{"compound": "PtSe4Ta", "space_group": "P2/m", "method": "r2SCAN+D3(BJ)", "volume per atom [A^3/atom]": 23}
{"compound": "stishovite (silicon dioxide)", "system": "uniaxial strain ∥ [110]: -1.2%", "method": "MACE-MPA-0 (machine-learned potential)", "volume per atom [A^3/atom]": 8, "expt.": "unstrained SiO2 (P42/mnm): volume 7.75 Å³/atom (diffraction)"}
{"compound": "ordered ZnGe0.5Si0.5N2", "space_group": "Pc", "system": "uniaxial strain ∥ [001]: +2.4%", "method": "PET-MAD-S 1.6 (machine-learned potential)", "volume per atom [A^3/atom]": 11}
{"compound": "Co5Ga2Sm2", "space_group": "R-3m", "method": "DFT (PBE)", "volume per atom [A^3/atom]": 15}
{"compound": "ordered PbS0.5Te0.5", "space_group": "R-3m", "method": "DFT (PBEsol)", "volume per atom [A^3/atom]": 29}
{"compound": "Mn2PdZn", "space_group": "P4/mmm", "method": "DFT (PBEsol)", "volume per atom [A^3/atom]": 14}
{"compound": "InSn", "space_group": "Pm-3m", "method": "SCAN", "volume per atom [A^3/atom]": 27}
{"compound": "ordered Ba0.5Ca0.5PdSi", "space_group": "Pmm2", "method": "RPBE", "volume per atom [A^3/atom]": 25}
{"compound": "cotunnite hafnia", "space_group": "Pnma", "method": "DFT (PBE)", "volume per atom [A^3/atom]": 10, "expt.": "HfO2 (P21/c): volume 11.53 Å³/atom (diffraction)"}
{"compound": "SiC (silicon carbide)", "space_group": "Pmm2", "method": "PET-MAD-S 1.6 (machine-learned potential)", "volume per atom [A^3/atom]": 11, "expt.": "SiC (R3m): volume 10.35 Å³/atom (diffraction)"}
{"compound": "Ge6SSe2Te3", "space_group": "C2", "method": "DFT (PBE)", "volume per atom [A^3/atom]": 25}
{"compound": "ordered Na1.5Li0.5O", "space_group": "Pn-3m", "method": "DFT (r2SCAN)", "volume per atom [A^3/atom]": 13}
{"compound": "ordered GaAs0.5Sb0.5", "space_group": "P3m1", "method": "RPBE", "volume per atom [A^3/atom]": 28}
{"compound": "Ag2Mg2CS", "space_group": "P4mm", "method": "PET-MAD-S 1.6 (machine-learned potential)", "volume per atom [A^3/atom]": 18}
{"compound": "GeO4Ti", "space_group": "F-43m", "system": "under 6 GPa pressure", "method": "rigid-ion Morse (force field)", "volume per atom [A^3/atom]": 21}
{"compound": "C2TaTi", "space_group": "P4/mmm", "method": "WC", "volume per atom [A^3/atom]": 11}
{"compound": "ordered MoS0.75Se0.75Te0.5", "space_group": "Pm", "system": "ε_biax = -2% in the (001) plane", "method": "PBE+D3(BJ)", "volume per atom [A^3/atom]": 19}
{"compound": "orthorhombic NiSiTi", "space_group": "Pnma", "system": "ε_biax = +2% in the (001) plane", "method": "DFT (PBEsol)", "volume per atom [A^3/atom]": 13, "expt.": "unstrained NiSiTi (Pnma): volume 13.19 Å³/atom (diffraction)"}
{"compound": "CoFe2Ni", "space_group": "Fm-3m", "system": "under 12 GPa pressure", "method": "SevenNet-l3i5 (machine-learned potential)", "volume per atom [A^3/atom]": 10}
{"compound": "Ag3Cu3Sn2", "space_group": "P-6m2", "system": "uniaxial strain ∥ [1-100]: +2.4%", "method": "DFT (PBEsol)", "volume per atom [A^3/atom]": 16}
{"compound": "SiV", "space_group": "Amm2", "system": "uniaxial strain ∥ [001]: +1%", "method": "MACE-MPA-0 (machine-learned potential)", "remark": "doubtful: it relaxed to a cell whose proportions differ from the given one's by over 8%", "volume per atom [A^3/atom]": 13}
{"compound": "NaYAsBr", "space_group": "R3m", "system": "-1% biaxial strain in the (0001) plane", "method": "DFT (LDA)", "volume per atom [A^3/atom]": 25}
{"compound": "InTe (indium monotelluride)", "space_group": "Fm-3m", "system": "under 1 GPa pressure", "method": "PBE+D3(BJ)", "volume per atom [A^3/atom]": 29, "expt.": "InTe (Fm-3m) at ambient pressure: volume 29.22 Å³/atom (diffraction)"}
{"compound": "B3NiPd2", "space_group": "Cmcm", "method": "DFT (PBEsol)", "volume per atom [A^3/atom]": 9}
{"compound": "PbZrO3 (PZO)", "space_group": "Amm2", "system": "ε_biax = +1.5% in the (100) plane", "method": "DFT (PBE)", "volume per atom [A^3/atom]": 15, "expt.": "unstrained PbZrO3 (Amm2): volume 14.36 Å³/atom (diffraction)"}
{"compound": "M'-lutetium tantalate", "space_group": "P2/c", "system": "uniaxial strain ∥ [010]: +1.5%", "method": "DFT (PBEsol)", "volume per atom [A^3/atom]": 12, "expt.": "unstrained LuTaO4 (P2/c): volume 11.92 Å³/atom (diffraction)"}
{"compound": "GaAlAsSb", "space_group": "P3m1", "system": "+1.6% biaxial strain in the (0001) plane", "method": "DFT (PBE)", "volume per atom [A^3/atom]": 27}
{"compound": "wurtzite zinc(II) oxide", "method": "DFT (PBE)", "volume per atom [A^3/atom]": 12, "expt.": "volume 11.90 Å³/atom (293 K, diffraction)"}
{"compound": "Co2Fe5", "space_group": "Fmmm", "system": "ε_biax = +0.8% in the (001) plane", "method": "EAM (force field)", "volume per atom [A^3/atom]": 12}
{"compound": "full-Heusler AlMn2V", "method": "DFT (PBE)", "remark": "doubtful", "volume per atom [A^3/atom]": 12}
{"compound": "TiTaSiGe", "space_group": "Pmm2", "system": "-2% uniaxial strain along [010]", "method": "DFT (r2SCAN)", "volume per atom [A^3/atom]": 16}
{"compound": "InN4Sc2Y", "space_group": "Pmm2", "system": "ε_biax = +2% in the (001) plane", "method": "PET-OMAD-S (machine-learned potential)", "volume per atom [A^3/atom]": 13}